Simulation summary

MgNiMnF6 (#102), temperature: 300
functional: HSE06 hybrid DFT
remark: without scattering by spins
HSE06 BTE lattice thermal conductivity κ_L in the best-conducting direction at 300 K: 9.15 W m⁻¹ K⁻¹
orientation-averaged phonon thermal conductivity at 300 K excluding phonon-isotope scattering (BTE with the HSE06 hybrid functional): 8.07 W m⁻¹ K⁻¹
a-axis lattice thermal conductivity at 300 K (BTE, HSE06): 7.40 W m⁻¹ K⁻¹
lattice thermal conductivity along the b axis at 300 K from the Boltzmann transport equation with HSE06: 7.40 W m⁻¹ K⁻¹
lattice thermal conductivity along the c axis at 300 K (BTE, HSE06): 9.15 W m⁻¹ K⁻¹

ZnBeS2 (P-4m2), temperature: 300
functional: HSE06 hybrid DFT
HSE06 BTE lattice thermal conductivity κ_L in the best-conducting direction at 300 K: 31.31 W m⁻¹ K⁻¹
orientation-averaged phonon thermal conductivity at 300 K excluding phonon-isotope scattering (BTE with the HSE06 hybrid functional): 30.62 W m⁻¹ K⁻¹
relative weight of the four-phonon channel in the scattering of phonons that carry heat, from HSE06-based Boltzmann transport at 300 K: 6.8 %
MFP below which phonons contribute 50% of κ_lat at 300 K (HSE06, BTE): 145.9 nm
a-axis lattice thermal conductivity at 300 K (BTE, HSE06): 31.31 W m⁻¹ K⁻¹
lattice thermal conductivity along the b axis at 300 K from the Boltzmann transport equation with HSE06: 31.31 W m⁻¹ K⁻¹

yttrium cyanamide (#12)
functional: HSE06 hybrid DFT
HSE06 BTE lattice thermal conductivity κ_L in the best-conducting direction at 300 K: 12.50 W m⁻¹ K⁻¹

2H-CuScO2 (P63/mmc), temperature: 300
functional: HSE06 hybrid DFT
HSE06 BTE lattice thermal conductivity κ_L in the best-conducting direction at 300 K: 49.41 W m⁻¹ K⁻¹
orientation-averaged phonon thermal conductivity at 300 K excluding phonon-isotope scattering (BTE with the HSE06 hybrid functional): 33.39 W m⁻¹ K⁻¹
relative weight of the four-phonon channel in the scattering of phonons that carry heat, from HSE06-based Boltzmann transport at 300 K: 7.9 %
MFP below which phonons contribute 50% of κ_lat at 300 K (HSE06, BTE): 137.1 nm
a-axis lattice thermal conductivity at 300 K (BTE, HSE06): 24.03 W m⁻¹ K⁻¹
lattice thermal conductivity along the b axis at 300 K from the Boltzmann transport equation with HSE06: 24.03 W m⁻¹ K⁻¹

AgGaSi2AsP3 (#1), temperature: 300, grain: 50
functional: HSE06 hybrid DFT
HSE06 BTE lattice thermal conductivity κ_L in the best-conducting direction at 300 K: 14.53 W m⁻¹ K⁻¹
orientation-averaged phonon thermal conductivity at 300 K excluding phonon-isotope scattering (BTE with the HSE06 hybrid functional): 13.76 W m⁻¹ K⁻¹
relative weight of the four-phonon channel in the scattering of phonons that carry heat, from HSE06-based Boltzmann transport at 300 K: 7.4 %
MFP below which phonons contribute 50% of κ_lat at 300 K (HSE06, BTE): 317.7 nm
a-axis lattice thermal conductivity at 300 K (BTE, HSE06): 14.48 W m⁻¹ K⁻¹
lattice thermal conductivity along the b axis at 300 K from the Boltzmann transport equation with HSE06: 14.39 W m⁻¹ K⁻¹

HfSnO4 (#65), temperature: 300
functional: HSE06 hybrid DFT
HSE06 BTE lattice thermal conductivity κ_L in the best-conducting direction at 300 K: 47.87 W m⁻¹ K⁻¹
orientation-averaged phonon thermal conductivity at 300 K excluding phonon-isotope scattering (BTE with the HSE06 hybrid functional): 34.34 W m⁻¹ K⁻¹
relative weight of the four-phonon channel in the scattering of phonons that carry heat, from HSE06-based Boltzmann transport at 300 K: 3.5 %
MFP below which phonons contribute 50% of κ_lat at 300 K (HSE06, BTE): 77.6 nm
a-axis lattice thermal conductivity at 300 K (BTE, HSE06): 25.49 W m⁻¹ K⁻¹
lattice thermal conductivity along the b axis at 300 K from the Boltzmann transport equation with HSE06: 27.72 W m⁻¹ K⁻¹

Sr2Al2TiGeO6(BO3)2 (#147), temperature: 300
functional: HSE06 hybrid DFT
HSE06 BTE lattice thermal conductivity κ_L in the best-conducting direction at 300 K: 6.94 W m⁻¹ K⁻¹
orientation-averaged phonon thermal conductivity at 300 K excluding phonon-isotope scattering (BTE with the HSE06 hybrid functional): 5.29 W m⁻¹ K⁻¹
relative weight of the four-phonon channel in the scattering of phonons that carry heat, from HSE06-based Boltzmann transport at 300 K: 10.0 %
MFP below which phonons contribute 50% of κ_lat at 300 K (HSE06, BTE): 14.6 nm
a-axis lattice thermal conductivity at 300 K (BTE, HSE06): 6.94 W m⁻¹ K⁻¹
lattice thermal conductivity along the b axis at 300 K from the Boltzmann transport equation with HSE06: 6.94 W m⁻¹ K⁻¹

BaNiO3 (Pnma), temperature: 300
functional: HSE06 hybrid DFT
HSE06 BTE lattice thermal conductivity κ_L in the best-conducting direction at 300 K: 38.37 W m⁻¹ K⁻¹
orientation-averaged phonon thermal conductivity at 300 K excluding phonon-isotope scattering (BTE with the HSE06 hybrid functional): 16.31 W m⁻¹ K⁻¹
relative weight of the four-phonon channel in the scattering of phonons that carry heat, from HSE06-based Boltzmann transport at 300 K: 8.2 %
MFP below which phonons contribute 50% of κ_lat at 300 K (HSE06, BTE): 18.2 nm
a-axis lattice thermal conductivity at 300 K (BTE, HSE06): 38.37 W m⁻¹ K⁻¹
lattice thermal conductivity along the b axis at 300 K from the Boltzmann transport equation with HSE06: 2.72 W m⁻¹ K⁻¹

LiBe2GaSe4 (#82), temperature: 300
functional: HSE06 hybrid DFT
HSE06 BTE lattice thermal conductivity κ_L in the best-conducting direction at 300 K: 20.53 W m⁻¹ K⁻¹
orientation-averaged phonon thermal conductivity at 300 K excluding phonon-isotope scattering (BTE with the HSE06 hybrid functional): 21.37 W m⁻¹ K⁻¹
relative weight of the four-phonon channel in the scattering of phonons that carry heat, from HSE06-based Boltzmann transport at 300 K: 6.1 %
MFP below which phonons contribute 50% of κ_lat at 300 K (HSE06, BTE): 158.2 nm
a-axis lattice thermal conductivity at 300 K (BTE, HSE06): 20.53 W m⁻¹ K⁻¹
lattice thermal conductivity along the b axis at 300 K from the Boltzmann transport equation with HSE06: 20.53 W m⁻¹ K⁻¹

sodium aurate (#141)
functional: HSE06 hybrid DFT
HSE06 BTE lattice thermal conductivity κ_L in the best-conducting direction at 300 K: 5.76 W m⁻¹ K⁻¹

ordered Ge2.5Si3.5As (#156), temperature: 300
functional: HSE06+D3
HSE06 BTE lattice thermal conductivity κ_L in the best-conducting direction at 300 K: 67.24 W m⁻¹ K⁻¹
orientation-averaged phonon thermal conductivity at 300 K excluding phonon-isotope scattering (BTE with the HSE06 hybrid functional): 56.25 W m⁻¹ K⁻¹
relative weight of the four-phonon channel in the scattering of phonons that carry heat, from HSE06-based Boltzmann transport at 300 K: 7.9 %
MFP below which phonons contribute 50% of κ_lat at 300 K (HSE06, BTE): 248.7 nm
a-axis lattice thermal conductivity at 300 K (BTE, HSE06): 67.24 W m⁻¹ K⁻¹
lattice thermal conductivity along the b axis at 300 K from the Boltzmann transport equation with HSE06: 67.24 W m⁻¹ K⁻¹

nickel(II) chlorate (#14), temperature: 300
functional: HSE06 hybrid DFT
remark: without scattering by spins
HSE06 BTE lattice thermal conductivity κ_L in the best-conducting direction at 300 K: 3.02 W m⁻¹ K⁻¹
orientation-averaged phonon thermal conductivity at 300 K excluding phonon-isotope scattering (BTE with the HSE06 hybrid functional): 2.31 W m⁻¹ K⁻¹
a-axis lattice thermal conductivity at 300 K (BTE, HSE06): 3.00 W m⁻¹ K⁻¹
lattice thermal conductivity along the b axis at 300 K from the Boltzmann transport equation with HSE06: 1.53 W m⁻¹ K⁻¹
lattice thermal conductivity along the c axis at 300 K (BTE, HSE06): 2.37 W m⁻¹ K⁻¹

wurtzite GaN (P63mc), temperature: 300, grain: 20
functional: HSE06 hybrid DFT
HSE06 BTE lattice thermal conductivity κ_L in the best-conducting direction at 300 K: 236.66 W m⁻¹ K⁻¹
orientation-averaged phonon thermal conductivity at 300 K excluding phonon-isotope scattering (BTE with the HSE06 hybrid functional): 319.17 W m⁻¹ K⁻¹
relative weight of the four-phonon channel in the scattering of phonons that carry heat, from HSE06-based Boltzmann transport at 300 K: 5.6 %
MFP below which phonons contribute 50% of κ_lat at 300 K (HSE06, BTE): 352.3 nm
a-axis lattice thermal conductivity at 300 K (BTE, HSE06): 236.66 W m⁻¹ K⁻¹
lattice thermal conductivity along the b axis at 300 K from the Boltzmann transport equation with HSE06: 236.66 W m⁻¹ K⁻¹
observed: thermal conductivity 2 W/(cm K), or 200 W/(m K) (single crystal, 1e+18 carriers per cm³, in the basal plane, 298 K, n-type, laser flash)

Cs2HgSnTe4 (#121), temperature: 300
functional: HSE06 hybrid DFT
HSE06 BTE lattice thermal conductivity κ_L in the best-conducting direction at 300 K: 0.82 W m⁻¹ K⁻¹
orientation-averaged phonon thermal conductivity at 300 K excluding phonon-isotope scattering (BTE with the HSE06 hybrid functional): 0.46 W m⁻¹ K⁻¹
relative weight of the four-phonon channel in the scattering of phonons that carry heat, from HSE06-based Boltzmann transport at 300 K: 14.9 %
MFP below which phonons contribute 50% of κ_lat at 300 K (HSE06, BTE): 8.4 nm
a-axis lattice thermal conductivity at 300 K (BTE, HSE06): 0.28 W m⁻¹ K⁻¹
lattice thermal conductivity along the b axis at 300 K from the Boltzmann transport equation with HSE06: 0.28 W m⁻¹ K⁻¹

Mg4Zn5V6O24 (#82), temperature: 300
functional: HSE06 hybrid DFT
HSE06 BTE lattice thermal conductivity κ_L in the best-conducting direction at 300 K: 1.33 W m⁻¹ K⁻¹
orientation-averaged phonon thermal conductivity at 300 K excluding phonon-isotope scattering (BTE with the HSE06 hybrid functional): 1.17 W m⁻¹ K⁻¹
relative weight of the four-phonon channel in the scattering of phonons that carry heat, from HSE06-based Boltzmann transport at 300 K: 17.3 %
MFP below which phonons contribute 50% of κ_lat at 300 K (HSE06, BTE): 1.0 nm
a-axis lattice thermal conductivity at 300 K (BTE, HSE06): 1.33 W m⁻¹ K⁻¹
lattice thermal conductivity along the b axis at 300 K from the Boltzmann transport equation with HSE06: 1.33 W m⁻¹ K⁻¹

Be5PtTe6 (#131), temperature: 300
functional: HSE06 hybrid DFT
HSE06 BTE lattice thermal conductivity κ_L in the best-conducting direction at 300 K: 37.49 W m⁻¹ K⁻¹
orientation-averaged phonon thermal conductivity at 300 K excluding phonon-isotope scattering (BTE with the HSE06 hybrid functional): 36.73 W m⁻¹ K⁻¹
relative weight of the four-phonon channel in the scattering of phonons that carry heat, from HSE06-based Boltzmann transport at 300 K: 7.0 %
MFP below which phonons contribute 50% of κ_lat at 300 K (HSE06, BTE): 115.6 nm
a-axis lattice thermal conductivity at 300 K (BTE, HSE06): 37.49 W m⁻¹ K⁻¹
lattice thermal conductivity along the b axis at 300 K from the Boltzmann transport equation with HSE06: 37.49 W m⁻¹ K⁻¹

YCo3O6 (#15)
functional: HSE06 hybrid DFT
HSE06 BTE lattice thermal conductivity κ_L in the best-conducting direction at 300 K: 41.06 W m⁻¹ K⁻¹

GaAlSb2 (I-42d), temperature: 300
functional: HSE06 hybrid DFT
HSE06 BTE lattice thermal conductivity κ_L in the best-conducting direction at 300 K: 46.31 W m⁻¹ K⁻¹
orientation-averaged phonon thermal conductivity at 300 K excluding phonon-isotope scattering (BTE with the HSE06 hybrid functional): 46.24 W m⁻¹ K⁻¹
relative weight of the four-phonon channel in the scattering of phonons that carry heat, from HSE06-based Boltzmann transport at 300 K: 16.8 %
MFP below which phonons contribute 50% of κ_lat at 300 K (HSE06, BTE): 1411.3 nm
a-axis lattice thermal conductivity at 300 K (BTE, HSE06): 46.31 W m⁻¹ K⁻¹
lattice thermal conductivity along the b axis at 300 K from the Boltzmann transport equation with HSE06: 46.31 W m⁻¹ K⁻¹

InGa4N5 (I-4m2), temperature: 300
functional: HSE06 hybrid DFT
HSE06 BTE lattice thermal conductivity κ_L in the best-conducting direction at 300 K: 111.49 W m⁻¹ K⁻¹
orientation-averaged phonon thermal conductivity at 300 K excluding phonon-isotope scattering (BTE with the HSE06 hybrid functional): 109.36 W m⁻¹ K⁻¹
relative weight of the four-phonon channel in the scattering of phonons that carry heat, from HSE06-based Boltzmann transport at 300 K: 5.0 %
MFP below which phonons contribute 50% of κ_lat at 300 K (HSE06, BTE): 164.9 nm
a-axis lattice thermal conductivity at 300 K (BTE, HSE06): 111.49 W m⁻¹ K⁻¹
lattice thermal conductivity along the b axis at 300 K from the Boltzmann transport equation with HSE06: 111.49 W m⁻¹ K⁻¹
observed: InGa4N5 (alloy, P63mc): thermal conductivity 4.7 W/(m K) (film, doped, 125 nm, along c, 295 K, time-domain thermoreflectance)

anatase hafnium dioxide, temperature: 300, grain: 20
functional: HSE06 hybrid DFT
HSE06 BTE lattice thermal conductivity κ_L in the best-conducting direction at 300 K: 22.71 W m⁻¹ K⁻¹
orientation-averaged phonon thermal conductivity at 300 K excluding phonon-isotope scattering (BTE with the HSE06 hybrid functional): 18.63 W m⁻¹ K⁻¹
relative weight of the four-phonon channel in the scattering of phonons that carry heat, from HSE06-based Boltzmann transport at 300 K: 8.0 %
MFP below which phonons contribute 50% of κ_lat at 300 K (HSE06, BTE): 45.4 nm
a-axis lattice thermal conductivity at 300 K (BTE, HSE06): 22.71 W m⁻¹ K⁻¹
lattice thermal conductivity along the b axis at 300 K from the Boltzmann transport equation with HSE06: 22.71 W m⁻¹ K⁻¹
observed: HfO2 (monoclinic, P21/c): thermal conductivity 1.67 W/(m K) (311 K)

Pt2SnO6 (P21/c)
functional: HSE06 hybrid DFT
HSE06 BTE lattice thermal conductivity κ_L in the best-conducting direction at 300 K: 18.28 W m⁻¹ K⁻¹

CsCuO (#139), temperature: 300
functional: HSE06 hybrid DFT
HSE06 BTE lattice thermal conductivity κ_L in the best-conducting direction at 300 K: 0.88 W m⁻¹ K⁻¹
orientation-averaged phonon thermal conductivity at 300 K excluding phonon-isotope scattering (BTE with the HSE06 hybrid functional): 0.84 W m⁻¹ K⁻¹
relative weight of the four-phonon channel in the scattering of phonons that carry heat, from HSE06-based Boltzmann transport at 300 K: 16.5 %
MFP below which phonons contribute 50% of κ_lat at 300 K (HSE06, BTE): 9.1 nm
a-axis lattice thermal conductivity at 300 K (BTE, HSE06): 0.83 W m⁻¹ K⁻¹
lattice thermal conductivity along the b axis at 300 K from the Boltzmann transport equation with HSE06: 0.83 W m⁻¹ K⁻¹

CaBeO2 (#152), temperature: 300
functional: HSE06 hybrid DFT
HSE06 BTE lattice thermal conductivity κ_L in the best-conducting direction at 300 K: 10.15 W m⁻¹ K⁻¹
orientation-averaged phonon thermal conductivity at 300 K excluding phonon-isotope scattering (BTE with the HSE06 hybrid functional): 9.14 W m⁻¹ K⁻¹
relative weight of the four-phonon channel in the scattering of phonons that carry heat, from HSE06-based Boltzmann transport at 300 K: 4.2 %
MFP below which phonons contribute 50% of κ_lat at 300 K (HSE06, BTE): 45.0 nm
a-axis lattice thermal conductivity at 300 K (BTE, HSE06): 8.53 W m⁻¹ K⁻¹
lattice thermal conductivity along the b axis at 300 K from the Boltzmann transport equation with HSE06: 8.53 W m⁻¹ K⁻¹

Cs6K4Pd3Pt2C10 (#8), temperature: 300
functional: HSE06 hybrid DFT
HSE06 BTE lattice thermal conductivity κ_L in the best-conducting direction at 300 K: 4.29 W m⁻¹ K⁻¹
orientation-averaged phonon thermal conductivity at 300 K excluding phonon-isotope scattering (BTE with the HSE06 hybrid functional): 1.81 W m⁻¹ K⁻¹
relative weight of the four-phonon channel in the scattering of phonons that carry heat, from HSE06-based Boltzmann transport at 300 K: 21.0 %
MFP below which phonons contribute 50% of κ_lat at 300 K (HSE06, BTE): 6.8 nm
a-axis lattice thermal conductivity at 300 K (BTE, HSE06): 2.63 W m⁻¹ K⁻¹
lattice thermal conductivity along the b axis at 300 K from the Boltzmann transport equation with HSE06: 0.60 W m⁻¹ K⁻¹